Computed values

Measurements on ZnGa2GeN4 (alloy, P63mc) find a band gap of 3.02 eV. According to an optimally tuned hybrid with spin-orbit coupling, ZnGa2GeN4 (Pmn2_1) has a computed band gap of 3.50 eV.
According to r2SCAN, Sc4NiPt2 (R-3m) has a computed band gap of 0.00 eV.
According to HSE06, Mn3Se2S4 (Pbca) has a computed band gap of 1.81 eV.
At the r2SCAN level, Fe5Pd (P4/mmm) shows a computed band gap of 0.00 eV.
According to r2SCAN, TiNbB4 (Immm) has a computed band gap of 0.00 eV.
At the r2SCANh level, langasite-type Sr3Ga3TaSi2O14 shows a computed band gap of 5.65 eV.
At the r2SCAN+rVV10 level, LuMnSi (Pnma) shows a computed band gap of 0.00 eV.
According to r2SCAN, La9Pb3C2 (P-3m1) has a computed band gap of 0.00 eV.
Experimentally, MnGa2Se4 (I-4) has a band gap of 2.5 eV (single crystal, 298 K, optical absorption edge). At the r2SCAN level, defect chalcopyrite MnGa2Se4 shows a computed band gap of 2.07 eV.
Experiment gives ZnTa2O6 (Pbcn) a band gap of 4.36 eV. At the HSE06 level, tri-alpha-PbO2-type ZnTa2O6 shows a computed band gap of 4.75 eV.
According to HSE06, KYO2 (R-3m) has a computed band gap of 5.62 eV.
According to r2SCAN+rVV10, Pb3As2 (R-3m) has a computed band gap of 0.00 eV.